Simulation summary

| Crystal | Symmetry | System | Theory | Result | measured |
|---|---|---|---|---|---|
| ordered Hf0.4Zr0.6C | R-3m | (10-10) plane strained biaxially by +1% | PBE | volume 13.0 Å³/atom | - |
| 2H delafossite copper gallium oxide | - | +2% equibiaxial strain in (0001), other strain components zero | HSE06+D3(BJ)-ATM | calculated band gap 1.97 eV | unstrained CuGaO2 (phase not stated): optical gap = 3.6 eV (direct absorption edge, at F and L points) |
| O3-type Na3BiNi2O6 | - | - | PBE+U | net moment 0.33 μB/atom | - |
| ordered Sn0.5Ge0.25Si0.25Se2 | Cmm2 | - | PBEsol | volume 24.7 Å³/atom | - |
| Ir3In | Pm-3m | - | MACE-MPA-0 (machine-learned potential) | shear modulus (Hill average) 98.55 GPa; Young's modulus (Hill average) 261.1 GPa; elastic constant C11 334.3 GPa; elastic constant C12 204.8 GPa; elastic constant C44 130.6 GPa; Poisson's ratio (Hill average) 0.325 | - |
| delta′-NbN | P63/mmc | started as P63/mmc (form 2) | optB86b-vdW | volume 10.8 Å³/atom | volume = 10.55 Å³/atom (diffraction) |
| ordered In0.75Ga0.25Se0.75S0.25 | P3m1 | 2 GPa | rVV10 | calculated smallest direct gap 0.160 eV | - |
| ordered MoS0.5Se1.5 | P3m1 | (0001) plane strained biaxially by +1.5% | PBE+D3(BJ) | strain normal to the (0001) plane -0.585 % | - |